First-principles data

Within r²SCAN, the Zr₂W₃Si (101̄1) surface [P6₃/mmc] is found to have a work function of 3.50 eV.
Ni₃Cd₂Sn [Fmm2] was studied in r²SCAN, where its net moment equals 0.00 μB/atom.
Within r²SCAN, Cu₁₂Co₂Te₁₃ [P1] is found to have a volume of 25.2 Å³/atom.
Within r²SCAN, Ni3Pt2Ga10 [I4/mmm] is found to have a volume of 15.9 Å³/atom.
the OsBeSi (0001) surface [P3₁12] was studied in r²SCAN, where its surface energy equals 2.37 J/m2.
Within r²SCAN+rVV10, defect chalcopyrite ZnIn₂Se₄ is found to have a volume of 26.8 Å³/atom. When it is measured, the volume is 26.60 Å³/atom (diffraction).
Within r²SCAN's bands and phonons, by Fröhlich's formula, antifluorite Be₂C is found to have a Fröhlich coupling α of the more strongly coupled carrier, with r2SCAN's phonons of 0.6.
La₃NTe [Pnma] was studied in GGA-PBEsol, where its bulk modulus equals 57 GPa.
Within r²SCAN+rVV10, LaAlTe [Cmcm] is found to have a bulk modulus of 47 GPa.
Within r²SCAN, RbCuGaAlS₄ [C2/c] is found to have a net moment of 0.00 μB/atom.
the LiBiF₆ (0001) surface [R3̄] was studied in HSE06, as a correction to r²SCAN+rVV10, where its ionisation energy by HSE06 equals 12.23 eV and its electron affinity by HSE06 at the most stable face equals 7.36 eV.
Ga on Ge's site in AgInGeS4 [Pna21] was studied in the study of a defect (r²SCAN, against HSE06's band edges, with one trapped carrier's self-interaction removed), where its defect's formation energy in mid-gap, under the growth that favours it equals 0.54 eV.
KCu₃S₂ [R3̄m] was studied in r²SCAN, where its density equals 4.23 g/cm³, its energy above competing phases equals 56 meV/atom and its cohesive energy equals 3.61 eV/atom. When KCu3S2 (CsAg3S2 type, C2/m) is measured, the density is 4.46 g/cm³ (X-ray density, X-ray diffraction).
Within r²SCAN, the Th₃InN (100) surface [Pm3̄m] is found to have a surface energy of 1.13 J/m2.
Within HSE, MgZn7O8 [Cm] is found to have a volume of 11.9 Å³/atom.
Within an optimally tuned hybrid (PBE-based, with a spin-orbit correction), BiScO₃ [C2/c] is found to have a theoretical excess of the least direct gap over the band gap, by the optimally tuned hybrid of 0.14 eV.
Ba₂Fe₂GeO₇ [P2₁] (elements: metals) was studied in r²SCAN+U, where its energy of the cheapest swap of two unlike atoms equals 0.11 eV.
Within r²SCAN+U, MgWO₄ [Cmmm] is found to have an energy of formation of -2.46 eV/atom. Experimentally, MgWO4 (P2/c) has a formation enthalpy of -366.3 kcal/mol, or -2.647 eV/atom (298 K).
Within a learned potential, on a structure that the potential relaxed and DFT didn't, Zn₂GeO₄ [Fd3̄m] is found to have a volume by a learned potential, on a structure that it relaxed and DFT didn't of 10.20 Å³ per atom, a formation energy by a learned potential, on a structure that it relaxed and DFT didn't of -1.891 eV per atom and an energy above rivals by a learned potential, on a structure that it relaxed and DFT didn't of 44 meV per atom. In experiments on Zn2GeO4 (R-3), the volume is 13.41 Å³/atom (diffraction).
Within r²SCAN, TiRu₄Si₃ [Im3̄m] is found to have a bulk modulus of 278 GPa.
Within r²SCAN, Sr₂TaN₃ [C2/c] is found to have a net moment of 0.00 μB/atom.
MnVW₆Se₁₆ [Amm2] was studied in r²SCAN+rVV10, where its density equals 8.32 g/cm³, its energy above competing phases equals 47 meV/atom and its cohesive energy equals 4.86 eV/atom.
Within r²SCAN, the Zr₂CO (101̄4) surface [R3̄m] is found to have an adsorption energy of whole NH3 in r2SCAN of -1.02 eV.
Be₈Se₉ [C2] was studied in r²SCAN+rVV10, with faces that a learned potential relaxed and DFT didn't, where its formation energy of a 5 nm particle, from slabs that a learned potential relaxed and DFT didn't equals -0.771 eV per atom.
ScHf₈TiN₁₂ [P2/m] was studied in r²SCAN, where its energy of formation equals -1.91 eV/atom.
Nb₇Pd₄Pt₁₂Au₄ [C2/m] was studied in r²SCAN, where its bulk modulus equals 236 GPa.
Within HSE, K2CuVTe4 [Fddd] is found to have a theoretical least direct gap of 1.10 eV and a theoretical band gap with spin-orbit coupling of 0.82 eV.
KNa₂AuO₂ [Ibam] was studied in HSE, where its theoretical least direct gap equals 3.06 eV and its theoretical band gap with spin-orbit coupling equals 2.72 eV.
MnRh₂Ga₂Al₂ [R3̄m] was studied in r²SCAN, where its largest atomic moment equals 3.51 μB and its lead of parallel spins over the best other order equals -14 meV per magnetic atom.
the KNaLiBiO₄ (010) surface [P2/c] (against: water) was studied in band alignment in G0W0 (on r²SCAN's bands), where its ionisation energy by G0W0 equals 6.07 eV, its electron affinity by G0W0 equals 2.59 eV, its margin for making hydrogen at pH 7 by G0W0 equals 1.43 eV, its margin for making oxygen at pH 7 by G0W0 equals 0.82 eV and its limiting margin for splitting neutral water by G0W0 at the most stable face equals 0.82 eV.
Within r²SCAN, Cu₂Pt₂Ru₃IrO₁₆ [Imm2] is found to have a density of 8.43 g/cm³, a cohesive energy of 4.65 eV/atom and a states at Fermi level of 0.323 per eV per atom.
Within r²SCAN, Ga₃VO₇ [R3m] is found to have an electronic permittivity by r2SCAN of 3.88.